formula, space group, system, method, remark, result, measured
CaSc2ZrO6, "R3, No. 146", "+1.2% shear, axes [11-20] and [0001]", HSE06 hybrid DFT, -, theoretical E_g^dir 6.200 eV, -
Ca2TeO, "P4/mmm, No. 123", -, MS1, doubtful: the cell and its end members may not have kept one structure, mixing enthalpy with respect to Fm-3m CaO and Fm-3m CaTe 702.7 meV per atom, -
MgHfZn2, "Fm-3m, No. 225", -, r2SCAN meta-GGA, -, electrical resistivity at 300 K 12.6 micro-ohm cm, -
Be2HgZnS4, "Cm, No. 8", at the lattice parameters of Be2HgZnSe4, r2SCAN meta-GGA, -, minimum optical phonon frequency ω_min at the Γ point (imaginary modes negative) 41.79 cm⁻¹, -
Au3NbTe4, "P-43m, No. 215", -3% isotropic strain within the (110) plane, r2SCAN meta-GGA, -, static dielectric constant ε_0 11.3, -
Sn4STe3, "R-3m, No. 166", +1% [11-20] uniaxial strain, PET-OMAD-S (machine-learned potential), -, strain-induced change in total energy 0.359 meV per atom; uniaxial stress (tension positive) 0.378 GPa, -
MgGa2SiN4, I-42m, -, DFT-LDA, -, theoretical E_g^dir 3.155 eV, -
InAlBSb3, P3m1, -, HSE06 hybrid DFT, -, elastic constant C33 141.1 GPa; elastic constant C44 29.69 GPa; polycrystalline Poisson's ratio ν (Hill average) 0.264; estimated Vickers hardness (empirical correlation) 4.884 GPa; longitudinal sound speed in the polycrystalline material 4.375 km/s; isotropic aggregate V_S 2.478 km/s, -
Zr2CN4, "P-3m1, No. 164", -, GGA-PBEsol, -, volume 12.4 Å^3/atom, -
PdB, "Cmcm, No. 63", -, GGA-PBEsol, -, incompressibility 241 GPa, -
ZrMoS4, "Pmmn, No. 59", -, HSE06+D3(BJ), -, volume 18.7 Å^3/atom, -
TaRhP, "P-62m, No. 189", -, HSE06 hybrid DFT, -, D(E) averaged from about 0.2 eV below to about 0.2 eV above E_F 0.368 states/eV per atom, -
BAl4As4Sb, "I-4m2, No. 119", "+3% shear, axes [100] and [001]", HSE06 hybrid DFT, without LO-TO splitting, highest Γ-point phonon frequency 577 cm⁻¹, -
SrMoF6, "P312, No. 149", -, HSE06 hybrid DFT, -, largest local magnetic moment (spin contribution) 1.289 μ_B, -
HgLaScCd, "F-43m, No. 216", -, HSE06 hybrid DFT, -, minimum optical phonon frequency ω_min at the Γ point (imaginary modes negative) 64.76 cm⁻¹, -
Zr2VAl3, "R-3m, No. 166", +1.2% [0001] uniaxial strain, r2SCAN meta-GGA, without LO-TO splitting, highest Γ-point phonon frequency 462 cm⁻¹, -
InGaS3, P63/mmc, -, r2SCAN meta-GGA, -, heat of formation -0.67 eV per atom, -
Cu2GeSe3, "P31m, No. 157", -, PET-OMat-S (machine-learned potential), -, volume 22.6 Å^3/atom, "Cu2GeSe3 (Cc): volume = 21.48 Å³/atom (293 K, diffraction)"
TeO2, "C2, No. 5", -, DFT-LDA, -, theoretical bandgap energy 2.72 eV, TeO2 (amorphous): optical gap = 3.37 eV
BaPdGe3, "I4mm, No. 107", -2% [110] uniaxial strain, r2SCAN meta-GGA, -, minimum optical phonon frequency ω_min at the Γ point (imaginary modes negative) 98.02 cm⁻¹, -
RbCd4P2As, "R-3m, No. 166", -, PBEsol+D3(BJ), -, minimum optical phonon frequency ω_min at the Γ point (imaginary modes negative) 42.37 cm⁻¹, -
Cs4TlCl5, "I4, No. 79", -, r2SCAN meta-GGA, -, static dielectric constant ε_0 8.1, -
SrMgAg2Zn2, "P-3m1, No. 164", -, r2SCAN meta-GGA, -, volume 21.7 Å^3/atom, -
Zn2ZrN2, "P-3m1, No. 164", -, PET-OMAD-S (machine-learned potential), without LO-TO splitting, highest Γ-point phonon frequency 543 cm⁻¹, -